Simulation summary

According to r2SCAN, on the structure from HSE06, thortveitite (Sc2Si2O7) [C2/m] has an optical relative permittivity at the r²SCAN level of 3.33.
According to r2SCAN+rVV10, tetragonal YPt7Si2 [I4/mmm, no. 139] has a magnetic moment per atom of 0.00 Bohr magnetons per atom.
At the r2SCAN with the coupling to phonons level, tetragonal ScCuGa5 [P4/mmm, no. 123] shows an electronic specific heat coefficient γ calculated with r2SCAN of 9.41 mJ/(mol K²).
At the r2SCAN+rVV10 level, orthorhombic AuSi [Cmcm, no. 63] shows a G-modulus of 30 GPa and an E of 77 GPa.
According to r2SCAN meta-GGA, orthorhombic Rh2ZrSi [Cmcm, no. 63] has a cell volume per atom of 15.3 A^3/atom.
According to r2SCAN meta-GGA, the (110) surface of AgCd2AlTe4 [I-42m] has a specific surface energy of 0.30 J/m^2.
At the r2SCAN meta-GGA level, BaBS3 [P1] shows a LTC in the direction of easiest heat flow at 300 K from the phonon Boltzmann equation at the r2SCAN level of 0.72 W/mK.
According to vdW-DF-cx, Li4Ca3 [I4/mmm] has a formation energy per atom of 0.01 eV/atom.
In experiments on Ca2Mn3O8 (C2/m), the bulk modulus is 130 GPa (monoclinic layered, 120 K, high-pressure neutron powder diffraction). According to r2SCAN+U, monoclinic Ca2Mn3O8 [C2/m, no. 12] has a bulk modulus B0 of 144 GPa.
According to HSE06 hybrid DFT, monoclinic Cu2MgSiTeSe3 [Cm, no. 8] has a calculated minimum direct band gap of 1.79 eV.
According to r2SCAN meta-GGA, Ba5As2O2 [P4/mmm] has a formation energy per atom of -1.95 eV/atom.
Experimentally, YAl2Ge2 (P-3m1) has a volume of 20.52 Å³/atom (diffraction). According to r2SCAN meta-GGA, trigonal YAl2Ge2 [P-3m1, no. 164] has a cell volume per atom of 20.7 A^3/atom.
According to r2SCAN, from the optical spectrum, L10 MnGa [P4/mmm, no. 123] has a Drude plasma frequency of 3.72 eV.
At the r2SCAN+rVV10 level, orthorhombic CaPdIn4 [Cmcm, no. 63] shows a magnetic moment per atom of 0.00 Bohr magnetons per atom.
Experimentally, BaSnO3 (Pm-3m) has a highest zone-centre phonon of 723 cm⁻¹ (cubic perovskite, single crystal, LO3 mode, flux-grown, far-IR spectroscopy). At the r2SCAN, harmonic level, cubic perovskite BaSnO3 shows a lowest zone-center optical phonon frequency from r2SCAN (imaginary modes shown as negative) of 132 1/cm, a highest optical phonon frequency at the Gamma point calculated with r2SCAN without LO/TO splitting of 615 1/cm, a lowest wavenumber of the cell-doubling phonons calculated with r2SCAN (negative if imaginary) of 77 1/cm, a phonon ω_min (r2SCAN, negative if imaginary, else 0) of 0 1/cm, a maximum phonon frequency (r2SCAN) of 754 1/cm and a phonon DOS centroid (r2SCAN) of 291 1/cm.
At the Meep, on r2SCAN level, orthorhombic V5Cr [Cmmm, no. 65] (gap: HSE06) shows a two-pitch best-focus delta of the mask of 17.0 nm and a contrast of the reticle's dense line/space pattern of 92.7 %.
At the r2SCAN meta-GGA level, orthorhombic HoPt [Cmcm, no. 63] (remark: 4f levels left out) shows a calculated Eg of 0.00 eV.
According to linear response in r2SCAN, tetragonal CaTi4Rh5 [P4/mmm, no. 123] has a r2SCAN electron-phonon coupling constant λ including any spin-orbit correction of 1.28.
Measurements on BiVO4 (C2/c) find a bulk modulus of 150 GPa. According to r2SCAN meta-GGA, tetragonal scheelite BiVO4 [I41/a] has a bulk modulus B0 of 138 GPa.
At the r2SCAN meta-GGA level, orthorhombic CuMg2CoN2 [Pmmm, no. 47] shows a crystal density of 4.48 g/cm³, a ΔE vs. competing phases of 188 meV/atom, a cohesive energy of the solid of 3.93 eV/atom and a density of states at the Fermi energy of 0.06 per eV per atom.
At the DFT (PBEsol) level, orthorhombic WRh [Pmma, no. 51] shows a bulk modulus B0 of 320 GPa.
According to r2SCAN meta-GGA, a rhombohedral Ti2VMo2(0001) slab [R-3m, no. 166] has an electron work function of 3.59 eV.
At the BSE on r2SCAN level, hexagonal perovskite Ba5Ta4O15 shows an O K-edge XLD of 1.78 Mb and an E_CBM − E_peak for the first O K-edge XANES peak (BSE) of 0.8 eV.
According to r2SCAN0, of the electrons alone, at long wavelengths, CaB2O4(I) has a Δn of 0.116 and an optical refractive index of 1.605.